{"formula": "KOsO3", "sg": "R-3m", "xc": "r2SCAN", "volume [Å³/atom]": 13.7}
{"formula": "Ti6YCl16", "sg": "P2/m", "xc": "r²SCAN+rVV10", "remark": "the magnetic order is undecided", "largest atomic moment [μB]": 1.39, "magnetisation [T]": 0.00, "size of the spin polarisation at Fermi level [%]": 0.0}
{"formula": "Si3H4N2Cl6", "sg": "P1", "xc": "r²SCAN+D4", "density [g/cm³]": 1.82}
{"formula": "Zn2P2Se6", "sg": "R-3", "xc": "r²SCANh", "calculated least direct gap [eV]": 2.57, "density [g/cm³]": 4.62, "energy above competing phases [meV/atom]": -3}
{"formula": "potassium nitrate", "sg": "P-421m", "xc": "PBE", "volume [Å³/atom]": 15.4, "measured": "KNO3 (R3m): volume 15.92 Å³/atom (diffraction)"}
{"formula": "HgSiTe3", "sg": "C2/m", "xc": "vdW-DF3-opt2", "energy of formation [eV/atom]": -0.01}
{"formula": "Rb2PoCl6", "sg": "P42/m", "xc": "r²SCAN+rVV10", "energy of formation [eV/atom]": -1.59}
{"formula": "TiNa2O2", "sg": "P-3m1", "xc": "r2SCAN", "remark": "the magnetic order is undecided", "largest atomic moment [μB]": 0.71, "magnetisation [T]": 0.17, "size of the spin polarisation at Fermi level [%]": 77, "lead of parallel spins over the best other order [meV per magnetic atom]": 0.1}
{"formula": "Ba2CoNbO6", "sg": "I4/mmm", "xc": "r²SCAN+U", "bulk modulus [GPa]": 147}
{"formula": "PtK4Se5", "sg": "Pmm2", "case": "spin-restricted", "xc": "r²SCAN+rVV10", "volume [Å³/atom]": 27.4}
{"formula": "Mo2MnO7", "sg": "C2/m", "xc": "r²SCAN+U", "net moment [μB/atom]": 0.00}
{"formula": "Ga4Ni7Hf4", "sg": "P-43m", "xc": "PBE", "net moment [μB/atom]": 0.00}
{"formula": "BiHgPd4Mg2", "sg": "P4/mmm", "xc": "r2SCAN", "energy of formation [eV/atom]": -0.45}
{"formula": "Ta2BaCsS6", "sg": "P-3m1", "xc": "HSE06", "calculated least direct gap [eV]": 0.90}
{"formula": "LiScSe2", "sg": "R-3m", "xc": "PBE", "density [g/cm³]": 4.20, "energy above competing phases [meV/atom]": -52, "cohesive energy [eV/atom]": 4.34}
{"formula": "LiCuCl2", "sg": "P63/mmc", "xc": "r2SCAN", "net moment [μB/atom]": 0.00}
{"formula": "MoNaF6", "sg": "C2/m", "xc": "r²SCAN+U", "volume [Å³/atom]": 16.6, "measured": "MoNaF6 (Fm-3m): volume 17.19 Å³/atom (diffraction)"}
{"formula": "FeMnP", "sg": "P63mc", "xc": "r2SCAN", "net moment [μB/atom]": 0.00}
{"formula": "MgTl2Te2", "sg": "P-3m1", "xc": "r²SCAN+rVV10", "density [g/cm³]": 7.18, "cohesive energy [eV/atom]": 2.86, "states at Fermi level [per eV per atom]": 0.07}
{"formula": "IrW", "sg": "P4/mmm", "xc": "r2SCAN", "density [g/cm³]": 20.98, "energy above competing phases [meV/atom]": 6, "cohesive energy [eV/atom]": 7.84, "states at Fermi level [per eV per atom]": 0.40}
{"formula": "CrBO3", "sg": "R-3c", "xc": "r2SCAN", "energy of formation [eV/atom]": -2.52}
{"formula": "LiNaGeF6", "sg": "R3", "xc": "r²SCANh", "calculated band gap [eV]": 8.63}
{"formula": "Co8Mn5Ge3", "sg": "R-3m", "xc": "r2SCAN", "energy of formation [eV/atom]": -0.24}
{"formula": "AlPt2Lu2", "sg": "Immm", "xc": "r2SCAN", "energy of formation [eV/atom]": -1.24}
{"formula": "Fe5Si3C", "sg": "P63/mcm", "xc": "PBEsol", "net moment [μB/atom]": 0.62}
{"formula": "CeNa2As2", "sg": "P-3m1", "xc": "r²SCAN+rVV10", "volume [Å³/atom]": 25.3}
{"formula": "cesium calcium chloride", "sg": "Cmcm", "xc": "r2SCAN", "electronic permittivity by r2SCAN": 2.70}
{"formula": "Al3CuPt4", "sg": "Im-3m", "xc": "r2SCAN", "calculated band gap [eV]": 0.00}
{"formula": "FeCaF6", "sg": "C2", "xc": "r²SCAN+U", "density [g/cm³]": 3.17}
{"formula": "CuNa2Sb", "sg": "Cmcm", "xc": "HSE06", "volume [Å³/atom]": 24.9}
{"formula": "Cs3SbS2F4", "sg": "P1", "xc": "HSE06", "calculated least direct gap [eV]": 2.53}
{"formula": "AgLiO2", "sg": "C2/m", "xc": "r²SCAN+rVV10", "bulk modulus [GPa]": 87}